PET-OMat-S (machine-learned potential) predicts that CoIr₃Sb₄Te₄ (R3, No. 146) ((0001) plane strained biaxially by +1.2%) (remark: without LO-TO splitting) has a highest phonon wavenumber at q = 0 (without LO–TO splitting) of 217 cm-1.
DFT-r2SCAN predicts that BaAuZnIn (R3m, No. 160) has a room-temperature resistivity of 63.0 uOhm cm.
DFT-r2SCAN predicts that HfRhPtPd (Pmmm) has a room-temperature resistivity of 20.2 uOhm cm.
DFT (LDA) predicts that Sr₂IrRuFe₂Sn₄ (C222, No. 21) has a net spin moment of 0.32 μ_B/atom.
DFT-HSE06 predicts that ZrNbGe₂Sb₂ (P4mm, No. 99) has a near-Fermi-level density of states (DOS, window half-width ≈ 0.2 eV) of 0.226 states/eV per atom.
DFT-HSE06 gives Au₂AgIn (I4/mmm, No. 139) a computed band-gap energy of 0.00 eV.
MACE-MPA-0 (machine-learned potential) predicts that tetragonal BaPbO3 (I4/mcm) (+2% biaxial strain in the (100) plane) (remark: without LO-TO splitting) has a highest phonon wavenumber at q = 0 (without LO–TO splitting) of 580 cm-1.
MN12-SX gives Ir₃Li (P4/mmm, No. 123) (fixed Ir₃Zn cell) a Fermi-surface average of v_F of 6.092 10⁵ m/s.
DFT-HSE06 gives Ga₅AlP₂As₄ (R3, No. 146) a computed lowest direct band-gap energy E_dir of 1.640 eV.
DFT-PBEsol gives AgCuSn (Cc, No. 9) a near-Fermi-level density of states (DOS, window half-width ≈ 0.2 eV) of 0.281 states/eV per atom, a direction-averaged Drude plasma frequency of 6.266 eV and a bulk resistivity × MFP, directional mean of 12.49 10⁻¹⁶ Ω m².
Experimentally, unstrained CdSe (P63mc) has a volume of 28.05 Å³/atom (diffraction). bond-order (force field) predicts that wurtzite CdSe ((101̄0) plane strained biaxially by -1%) has a mean atomic volume of 27.3 A^3/atom.
DFT-PBEsol predicts that beta-Al2TiO5 (Cmcm) (+1.5% biaxial strain in the (100) plane) has a mean atomic volume of 10.3 A^3/atom.
DFT (LDA) predicts that Ti₂Nb₃ (R3̄m, No. 166) (fixed Ti₂W₃ cell) has a near-Fermi-level density of states (DOS, window half-width ≈ 0.2 eV) of 1.516 states/eV per atom.
HISS gives Sc₄As₃S (Cmmm, No. 65) ((001) plane strained biaxially by +1%) a near-Fermi-level density of states (DOS, window half-width ≈ 0.2 eV) of 0.200 states/eV per atom, a strain-induced change in total energy of 2.561 meV per atom and an average in-plane stress (tensile positive) of 2.044 GPa.
OFR2 gives HfSe₃ (P2₁/m, No. 11) (uniaxially strained by +1.5% along [010]) a computed lowest direct band-gap energy E_dir of 0.814 eV.
As measured, unstrained GaAs (F-43m) has a volume of 22.59 Å³/atom (diffraction). BLYP gives zinc-blende GaAs (F4̄3m, No. 216) (uniaxially strained by +4.5% along [001]) a mean atomic volume of 26.1 A^3/atom.
DFT-HSE06 predicts that Rb₂PbSb₂ (Ibam, No. 72) has a computed lowest direct band-gap energy E_dir of 0.897 eV.
PET-OMat-S (machine-learned potential) predicts that MgYCu₂Si₂ (P3̄m1, No. 164) has a single-crystal elastic constant C44 of 51.09 GPa, a Poisson's ratio (Voigt–Reuss–Hill average) of 0.244, a polycrystalline longitudinal sound velocity of 5.808 km/s, a transverse sound velocity v_t of the polycrystalline aggregate of 3.379 km/s and a θ_D^el of 437.5 K.
OFR2 predicts that Zn₂SnSe₄ (I4̄, No. 82) has a hole effective mass (harmonic mean over directions) of 0.273 m_0.
DFT-PBEsol gives VIrCo (P63/mmc) (-1.5% biaxial strain in the (0001) plane) a computed band-gap energy of 0.00 eV.
Measurements on unstrained SrCu2SiS4 (trigonal) find a band gap of 3.4 eV. DFT-HSE06 gives SrCu₂SiS₄ (I4̄2m, No. 121) ((001) in-plane biaxial strain of +3.6%, no out-of-plane cell relaxation) a computed band-gap energy of 2.24 eV.
HSE12s gives Mo (Im-3m) (+1.5% uniaxial strain along [001]) a near-Fermi-level density of states (DOS, window half-width ≈ 0.2 eV) of 0.452 states/eV per atom and a Fermi-surface average of v_F of 9.402 10⁵ m/s.
N12-SX predicts that Sb₄S₅ (P2₁, No. 4) has a computed lowest direct band-gap energy E_dir of 2.263 eV.
DFT-r2SCAN gives LaLuZrGa₂ (F222, No. 22) a mean atomic volume of 24.9 A^3/atom.
DFT-PBEsol predicts that TiNbMoAl (P4mm, No. 99) has a bulk elastic modulus of 163 GPa.
DFT-PBEsol predicts that Na₃InI₂Cl₄ (P1̄, No. 2) ((001) plane strained biaxially by +1%) has a mean atomic volume of 29.4 A^3/atom.
HSE12s predicts that Y₂GeSi₂ (Immm, No. 71) has a softest optical mode frequency at q = 0 (negative if unstable) of 86.77 cm-1.
As measured, BiVO4 (phase not stated) has a refractive index of 2.45 (at 670 nm, mean index). DFT-r2SCAN predicts that BiVO₄ (C2/m, No. 12) has a softest optical mode frequency at q = 0 (negative if unstable) of -90.73 cm-1, a relative permittivity ε_r (electronic contribution, averaged over directions) of 4.904 and a zero-frequency electronic refractive index (directional average) of 2.215.
DFT-PBEsol predicts that TaNi6Cu (P-6m2) (remark: without LO-TO splitting) has a highest phonon wavenumber at q = 0 (without LO–TO splitting) of 287 cm-1.
r²SCAN+SOC predicts that Nb₂VCuAu (I4mm, No. 107) (remark: doubtful: it includes the strain energy of another functional's geometry) has an enthalpy of mixing ΔH_mix from the I4/mmm end members Nb₂VAu₂ and Nb₂VCu₂ of -23.28 meV per atom.
HSE03+SOC predicts that CsSnFBr2 (P21/m) (at 1.5 GPa) has a computed band-gap energy of 3.40 eV.
PET-OMAD-S (machine-learned potential) predicts that ordered In₀.₂₅Al₀.₇₅Sb₀.₅As₀.₅ (R3m, No. 160) has a softest optical mode frequency at q = 0 (negative if unstable) of 35.68 cm-1.